Simulation summary

According to MS2, Fe2B2O5 in P-1 has a calculated smallest direct band-gap energy E_g,dir of 1.21 eV. Experiment gives it a band gap of 3.6 eV (absorption edge from diffuse reflectance). According to MS2, Sn2RbBr5 in I4/mcm has an enthalpy of formation of -1.1 eV/atom. According to B3LYP, wurtzite GaN in P63mc has an atomic volume of 12 Å^3/atom. As measured, it has a volume of 11.52 Å³/atom (diffraction). At the rVV10 level, CeB6 in Pm-3m shows an atomic volume of 10 Å^3/atom. Experiment gives CeB6 (Pm-3m) a volume of 10.12 Å³/atom (165 K, diffraction). According to DFT-PBEsol, FeOCl in Pmmn has an atomic volume of 16 Å^3/atom. In the lab, FeOCl (Pmmn) shows a volume of 16.47 Å³/atom (diffraction). According to r²SCAN0, ferruccite (NaBF4) in Cmcm has an a of 6.742 angstrom, a length of lattice vector b of 6.069 angstrom and a lattice parameter c of 6.727 angstrom. As measured, NaBF4 (Cmcm) has a = 6.837, b = 6.262, c = 6.792 Å (diffraction, on the paper's own axes). At the vdW-DF2 level, BeI2 in I4_1/acd shows an atomic volume of 36 Å^3/atom. Experiment gives BeI2 (I41/acd) a volume of 33.01 Å³/atom (diffraction). According to AM05, chalcopyrite InLiTe2 in I-42d has a calculated smallest direct band-gap energy E_g,dir of 1.48 eV. When it is measured, the band gap is 1.5 eV (tetragonal, direct). According to RPBE, hexagonal FeGe (remark: in its own antiferromagnetic order) has a total magnetic moment per atom of 0.0 μ_B/atom. Experimentally, FeGe (B20, P213) has a saturation moment per atom of 0.5 μB (bulk, field-saturated helimagnet). According to MS2, Na2MnGe2Se6 in I4/mcm has a Mn spin magnetic moment m_s of 4.26 μ_B. At the DFT-HSE06 level, La5Si3 in I4/mcm shows an enthalpy of formation of -0.7 eV/atom. According to DFT-r2SCAN, monoclinic CuF2 (remark: in its own antiferromagnetic order) has a total magnetic moment per atom of 0.0 μ_B/atom. At the HSEsol level, trirutile Ta2MgO6 shows an a of 4.692 angstrom and a lattice parameter c of 9.138 angstrom. Experiment gives it a = 4.71, c = 9.2 Å (tetragonal, FeTa2O6 type). At the PBE0 level, ilmenite-type TiNiO3 (remark: in its own antiferromagnetic order) shows a total magnetic moment per atom of 0.0 μ_B/atom. Experiment gives TiNiO3 (R-3) a saturation moment per atom of 0.446 μB (in a saturating field, 1.5 K, pulsed-field magnetisation). According to DD-r²SCANH with spin-orbit coupling, BaV2O8Se in Pnma (on the r2SCAN structure) has a calculated smallest direct band-gap energy E_g,dir of 4.15 eV. Experimentally, BaV2O8Se (Pnma) has a band gap of 2.13 eV (powder, UV-vis diffuse reflectance). At the r²SCAN0 level, Ca5B3O9F in Cm (on the r2SCAN structure) shows a calculated energy gap of 7.1 eV. At the PBE0 level, Ta4CaO11 in P6_322 shows a calculated energy gap of 5.9 eV. In the lab, it shows a band gap of 4.4 eV (powder). At the r²SCAN0 level, cristobalite-like BPO4 (on the r2SCAN structure) shows a calculated smallest direct band-gap energy E_g,dir of 10.93 eV. According to revPBE+D3, paramelaconite (Cu4O3) has a Cu spin magnetic moment m_s of 0.43 μ_B. As measured, it has an ordered moment of 0.46 μB (for Cu, on Cu²⁺, the only magnetic site, by neutron diffraction, on a natural single crystal). At the DFT-r2SCAN level, AuHf in P4/nmm shows an energy of cohesion of 5.48 eV/atom. At the RPBE level, CaCuP2O7 in P21/c shows a Cu spin magnetic moment m_s of 0.65 μ_B. At the OFR2 level, orthorhombic BeSiN2 in Pna2_1 shows an atomic volume of 8 Å^3/atom. In experiments on it, the volume is 8.36 Å³/atom (diffraction). According to PBE0, Rb3Ti3O20P5 in Pca2_1 (on the r2SCAN structure) has a calculated smallest direct band-gap energy E_g,dir of 5.17 eV. In the lab, it shows a band gap of 3.54 eV (orthorhombic, UV-Vis diffuse reflectance). At the RPBE level, ZnTm2BaO5 in Pnma shows a total (electronic + ionic) dielectric constant of 25. In the lab, ZnTm2BaO5 (Pnma) shows a static permittivity of 16.1 (at 9.9 GHz). According to DFT-PBEsol, CdHgSBr in Cmmm has an atomic volume of 27 Å^3/atom. At the DFT-PBE level, Ca10Ge16B6O51 in Pba2 shows an a of 15.292 angstrom, a length of lattice vector b of 26.684 angstrom and a lattice parameter c of 4.781 angstrom. According to RPBE, Heusler InTiPd2 has an a of 6.512 angstrom. Experimentally, InTiPd2 (Fm-3m) has a = 6.365 Å. According to PBE0, bixbyite In2O3 in Ia-3 has a rigidity modulus μ of the isotropic aggregate of 66.9 GPa, a Young's modulus (isotropic average) of 178 GPa, a ν (polycrystalline) of 0.328, a C11 of 262 GPa, a C12 of 128 GPa and a C13 of 128 GPa. As measured, In2O3 (phase not stated) has a Young's modulus of 160.03 GPa (film, 298 K, crystallised by plasma bombardment at -800 V bias, on glass, 30 nm indentation depth, nanoindentation). According to PBE+D3, Li2B4O7 in I41cd has an a of 9.467 angstrom and a lattice parameter c of 10.440 angstrom. When it is measured, a = 9.47 Å. According to optB86b-vdW, C15 TaCo2 in Fd-3m has a Co spin magnetic moment m_s of 0.33 μ_B. According to r²SCAN+D3, orthorhombic IrSi has an enthalpy of formation of -0.8 eV/atom. When IrSi (Pnma) is measured, the formation enthalpy is -0.69383 eV/atom. According to r²SCAN+D4, kyawthuite (BiSbO4) in C2/c (remark: the highest of several in any direction) has a LO phonon frequency at Γ of 756 cm-1.